{"formula": "CsSeO4", "sg": "No. 2", "xc": "DFT-PBEsol", "ΔH_f [eV/atom]": -1.02}
{"formula": "In4GaP3As2", "sg": "R3m", "case": "+1.5% uniaxial strain along [11-20]", "xc": "MACE-MPA-0 (machine-learned potential)", "ΔE vs. the undeformed cell [meV atom⁻¹]": 1.265, "tension-positive uniaxial stress [GPa]": 1.008}
{"formula": "TiMo2", "sg": "No. 65", "case": "fixed TiNb2 cell", "xc": "DFT-r2SCAN", "mean NN distance [angstrom]": 2.795, "average Mo-site bond length (first coordination sphere) [angstrom]": 2.893}
{"formula": "TiNiCuAl", "sg": "No. 187", "xc": "DFT-r2SCAN", "electron-phonon resistivity at 300 K [μΩ cm]": 81.9}
{"formula": "Li2ZnSnS3Se", "sg": "No. 1", "xc": "HSEsol", "calculated E_g [eV]": 3.10}
{"formula": "WAl", "sg": "Cmcm", "xc": "DFT-r2SCAN", "softest optical mode frequency at q = 0 (negative if unstable) [cm-1]": -50.00}
{"formula": "Sc2SiAl", "sg": "Pmma", "xc": "MS2", "density of states within about 0.2 eV of the Fermi energy [states/eV per atom]": 0.718}
{"formula": "YSc5AlN7", "sg": "R3m", "case": "-3% uniaxial strain along [1-100]", "xc": "DFT-r2SCAN", "average lateral strain [%]": 0.683}
{"formula": "Zr3ZnN", "sg": "No. 221", "case": "fixed Ti3ZnN cell", "xc": "MS1", "calculated E_g [eV]": 0.00}
{"formula": "Nb6Cu3Ag", "sg": "Amm2", "xc": "AM05", "remark": "doubtful: it includes the strain energy of another functional's geometry", "formation energy referenced to the I4/mmm phases of Nb3Cu2 and Nb3Ag2 [meV atom⁻¹]": 14.25}
{"formula": "Ge2Si3C2", "sg": "No. 160", "case": "4 GPa", "xc": "DFT (LDA)", "density of states within about 0.4 eV of the Fermi energy [states/eV per atom]": 0.148}
{"formula": "In2CuO4", "sg": "I4/mmm", "xc": "DFT-HSE06", "density of states within about 0.2 eV of the Fermi energy [states/eV per atom]": 0.152}
{"formula": "Hf3Au2", "sg": "No. 139", "xc": "r²SCAN+SOC", "ΔH_f [eV/atom]": -0.43}
{"formula": "Sr2RuH6", "sg": "Fm-3m", "xc": "DFT-HSE06", "calculated E_g [eV]": 3.59}
{"formula": "In2S3", "sg": "No. 44", "case": "+1% uniaxial deformation along [100]", "xc": "PBEsol+D3(BJ)", "mean atomic volume [Å3/atom]": 24.1, "expt.": "unstrained In2S3 (R-3c): volume = 21.83 Å³/atom (diffraction)"}
{"formula": "Ga3Al3TeSe2S3", "sg": "No. 157", "xc": "HSE06+D3(BJ)", "effective mass of electrons [m_e]": 0.46}
{"formula": "VMoNbC3", "sg": "No. 44", "xc": "HISS+SOC", "calculated E_g [eV]": 0.00}
{"formula": "Sn2HfTe6", "sg": "No. 12", "xc": "DFT-HSE06", "calculated E_g [eV]": 0.00}
{"formula": "CaTiF6", "sg": "No. 225", "xc": "DFT (LDA)", "ΔH_f [eV/atom]": -3.85}
{"formula": "LuCoH6", "sg": "No. 166", "xc": "DFT-HSE06", "calculated E_g^dir [eV]": 3.338}
{"formula": "Mg3ZrRh4", "sg": "No. 166", "xc": "DFT-PBEsol", "elastic modulus C33 [GPa]": 253.7, "elastic modulus C44 [GPa]": 60.84, "Voigt-Reuss-Hill Poisson ratio ν_VRH": 0.301, "aggregate compressional wave velocity V_P [km s⁻¹]": 5.434, "aggregate shear-wave velocity V_S [km s⁻¹]": 2.900, "elastic Debye temperature θ_D [K]": 388.8}
{"formula": "ZrPtSe2Te2", "sg": "No. 156", "xc": "r²SCAN+D3(BJ)", "softest optical mode frequency at q = 0 (negative if unstable) [cm-1]": 27.13}
{"formula": "VRuNi2", "sg": "No. 123", "xc": "DFT-r2SCAN", "softest optical mode frequency at q = 0 (negative if unstable) [cm-1]": 149.8}
{"formula": "TiNbMoAl", "sg": "No. 99", "case": "+5.4% shear deformation between [001] and [110]", "xc": "DFT-PBEsol", "density of states within about 0.2 eV of the Fermi energy [states/eV per atom]": 0.484, "average Fermi velocity [10⁵ m/s]": 2.921, "ΔE vs. the undeformed cell [meV atom⁻¹]": 11.45, "tangential stress [GPa]": 4.204}
{"formula": "CrAu2", "sg": "No. 69", "xc": "DFT-r2SCAN", "magnetic moment [μB per atom]": 0.00}
{"formula": "BiMoN3", "sg": "No. 63", "case": "-3% (001) biaxial strain", "xc": "DFT-HSE06", "calculated E_g [eV]": 0.90}
{"formula": "InAlBP3", "sg": "No. 8", "case": "-1.2% uniaxial deformation along [010]", "xc": "PBEsol+D3", "calculated E_g [eV]": 0.44}
{"formula": "Ca3WO6", "sg": "No. 12", "xc": "PET-MAD-S 1.6+D3(BJ) (machine-learned potential)", "incompressibility [GPa]": 133}
{"formula": "Re3Si4", "sg": "No. 139", "case": "fixed Mn3Si4 cell", "xc": "PET-OMat-S (machine-learned potential)", "remark": "without LO-TO splitting", "top zone-centre optical mode [cm-1]": 545}
{"formula": "CuAu-ordered In0.5Ga0.5P", "case": "+1% uniaxial deformation along [001]", "xc": "DFT-PBEsol", "mean atomic volume [Å3/atom]": 22.7}
{"formula": "Mo2C", "sg": "No. 164", "xc": "DFT (LDA)", "remark": "without LO-TO splitting", "top zone-centre optical mode [cm-1]": 633}
{"formula": "Al3P2Sb", "sg": "No. 156", "xc": "DFT-PBEsol", "softest optical mode frequency at q = 0 (negative if unstable) [cm-1]": 58.02, "lattice thermal conductivity (κ_xx + κ_yy + κ_zz)/3 at 300 K [W m-1 K-1]": 26.44, "lattice thermal conductivity perpendicular to the c axis at 300 K [W m-1 K-1]": 32.09, "c-axis lattice thermal conductivity at 300 K [W m-1 K-1]": 15.14, "average κ_L at 300 K (isotopically pure) [W m-1 K-1]": 26.72}